Crystal; Symmetry; System; experiment; Functional; Cell volume per atom [Å³ per atom]
SrHfSe3; P-1; -; -; HSE06; 28.6
BeZnSe2; I-42d, #122; -; -; PBEsol; 19.5
Ca3Ag2Al; P4/mmm, #123; -; -; HSE06; 26.2
titanium monosulfide; P-6m2, #187; -; TiS (R-3m): volume = 14.86 Å³/atom (diffraction); PBEsol; 14.3
ordered Mg0.25Zn0.25Cd0.5Te; Cm, #8; +1.5% biaxial strain in the (010) plane; -; PBEsol; 32.8
ordered Ga0.2Al0.8P0.4As0.6; I-4m2, #119; -1.5% uniaxial strain along [110]; -; LDA; 21.2
SnGe4; R3m; -; -; PET-OMat-S (machine-learned potential); 26.4
1T-niobium diselenide; -; -; NbSe2 (P-6m2): volume = 22.24 Å³/atom (diffraction); r²SCAN+D3(BJ); 21.9
ordered PbSi0.25Ge0.75; Pmm2, #25; -; -; r2SCAN; 30.3
In3AlAs3Sb; R3m; -; -; HSE06; 28.6
SrSbBiO6; P312, #149; -; -; r2SCAN; 15.3
cubic calcium metagermanate perovskite; -; -; CaGeO3 (Pnma): volume = 10.32 Å³/atom (diffraction); OFR2; 10.5
SrGa2O4; Fd-3m; -; SrGa2O4 (P21/c): volume = 14.42 Å³/atom (diffraction); PBEsol; 12.6
LiScTe2; R-3m, #166; -; -; PBEsol; 24.9
SrZn2Pd3; P6/mmm; -; -; PBEsol; 17.8
Co3Ni; Pm-3m, #221; at 3 GPa; -; HSE06; 10.9